Simulation summary

LiBiSiO$_{4}$(010) slab [#33] by r2SCAN -> surface energy per unit area 0.6 J/m²
TaRh6In5 [Cmmm] by r2SCAN -> bulk modulus B 178 GPa
Ag$_{16}$Ga$_{8}$Al$_{8}$Se$_{31}$S [#1] by HSEsol -> computed E$_{gap}$ with SO coupling 1.76 eV, ρ$_{calc}$ 5.39 g cm⁻³, E$_{hull}$ (compound itself excluded from the hull) 2 meV per atom
orthorhombic lanthanum scandium oxide [#62], start: r²SCAN by GW (G0W0 from r2SCAN) -> computed VBM–CBM gap 7.0 eV; vs measured: band gap 6.0 eV (onset of optical conductivity)
SrZnSnSe$_{4}$ [#43] by r2SCAN -> total magnetic moment per atom 0.0 μB per atom
Ni$_{2}$TiSi(10$\bar{1}$3) slab [#194], no spin by r2SCAN -> work function φ 4.3 eV
Sc$_{4}$AsTe$_{3}$ [#65] by r2SCAN -> surface energy γ of the lowest-energy face in its most stable termination 0.43 J/m², WF of the most easily formed facet in its most stable termination 3.39 eV
Ti$_{6}$PtZn(100) slab [#200] by RPBE -> DFT (RPBE) adsorption energy for N* -2.64 eV
La$_{3}$Pd$_{2}$Tl$_{3}$ [#189] by r2SCAN+rVV10 -> average volume per atom 26 A^3/atom
AgBi2Te4 [R-3m] by r2SCAN+rVV10 -> shear modulus 9 GPa, Young's modulus 24 GPa
Mg$_{2}$Rh$_{3}$Si [#65] by RPBE -> DFT (RPBE) adsorption energy for H* -0.57 eV, CO adsorption energy (RPBE) -1.813 eV, energy of adsorption of H minus that of CO using the Hammer–Hansen–Nørskov revised PBE (RPBE) functional 1.24 eV
Pb$_{8}$Zr$_{7}$WO$_{24}$ [#221] by r2SCANh -> largest atomic magnetic moment 0.83 Bohr magnetons, spontaneous magnetization 0.04 T